Compound; Symmetry; Method; Remark; Highest zone-center phonon [cm-1]; lab value
Ba5Mo2O10; Cc; r²SCAN+U; without LO-TO splitting; 776; -
AgZnF5; P-1; r²SCAN; without LO-TO splitting; 607; -
Ruddlesden–Popper bilayer strontium ruthenate; #68; r²SCAN; without LO-TO splitting; 633; -
InN (indium nitride); #216; r²SCAN; without LO-TO splitting; 459; InN (F-43m): highest zone-centre phonon = 457 cm⁻¹ (film, Raman scattering)
GeTa2O6; #9; r²SCAN; without LO-TO splitting; 936; -
Zn2VO4; Imma; r²SCAN+U; without LO-TO splitting; 692; -
LaSeF (lanthanum fluoride selenide); #62; r²SCAN+rVV10; without LO-TO splitting; 382; -
La3NbO7; Cmcm; r²SCAN; "has imaginary modes; without LO-TO splitting"; 809; -
Sr2ScZrO6; C2/m; r²SCAN; "has imaginary modes; without LO-TO splitting"; 750; -
Ca2Ge7O16; #117; r²SCAN; without LO-TO splitting; 871; -
LaSnSbO6; P312; r²SCAN; without LO-TO splitting; 671; -
VCr2S4; #12; r²SCAN; without LO-TO splitting; 381; -
In2MgGeN4; #121; r²SCAN; without LO-TO splitting; 695; -
phosgenite-type lead bromocarbonate; -; r²SCAN; without LO-TO splitting; 1500; -
Y4BaSi5O17; #11; r²SCAN; without LO-TO splitting; 1133; -
TiLu2O5; #15; r²SCAN; "has imaginary modes; without LO-TO splitting"; 719; -
NiSc2SnO6; R3; r²SCAN+U; without LO-TO splitting; 651; -
K2NHS2O6; C2/c; r²SCAN; "has imaginary modes; without LO-TO splitting"; 3550; -
Sr2GeTe2S2; P21/m; r²SCAN+rVV10; without LO-TO splitting; 388; -
PtNiS4; #10; r²SCAN+rVV10; without LO-TO splitting; 370; -
Cs2PoI6; #225; r²SCAN+rVV10; without LO-TO splitting; 142; -
AuHf; #129; r²SCAN; without LO-TO splitting; 163; -
IrCuF6; #2; r²SCAN; without LO-TO splitting; 583; -
olivine-type ErNaGeO4; -; r²SCAN; without LO-TO splitting; 846; -